{"compound": "AgNbO₃ (silver niobium oxide)", "space_group": "Cmcm, orthorhombic", "method": "HSE06", "minimum vertical separation between the two lowest conduction bands near the CBM (HSE06, up to 5 eV) [eV]": 0.01}
{"compound": "n = 3 Ruddlesden–Popper Sr₄Ti₃O₁₀", "method": "an optimally tuned hybrid with spin-orbit coupling", "theoretical VBM–CBM gap [eV]": 3.83, "measured": "Sr4Ti3O10 (I4/mmm): band gap = 3.39 eV (film, 49.3 nm, in the basal plane, ellipsometry and reflectivity)"}
{"compound": "Ti4MoCo", "space_group": "Cmmm", "method": "PBEsol", "magnetic moment per atom [μ_B/atom]": 0.00}
{"compound": "(021)-oriented intermetallic Mn₅Fe₃ surface", "space_group": "Cmmm, orthorhombic", "method": "r2SCAN", "surface energy σ [J m⁻²]": 2.12}
{"compound": "HfVAs (hafnium vanadium arsenide)", "space_group": "Pnma, orthorhombic", "system": "(112) surface", "method": "r2SCAN", "surface energy σ [J m⁻²]": 1.82}
{"compound": "La3InN", "space_group": "Cmcm", "system": "(130) surface", "method": "r2SCAN", "surface energy σ [J m⁻²]": 0.67}
{"compound": "ordered Hg₀.₇₅Zn₀.₂₅S", "space_group": "P-43m, cubic", "system": "interstitial Be", "method": "a hydrogen-like model (on r²SCAN+rVV10's band mass)", "remark": "a hydrogen-like estimate", "donor ionisation energy (E_C − E_D) [eV]": 0.00, "deepest defect level measured from the nearest band edge [eV]": 0.01}
{"compound": "CoSn2", "space_group": "C2/m", "system": "(112) surface", "method": "r2SCAN", "work function Φ [eV]": 4.20}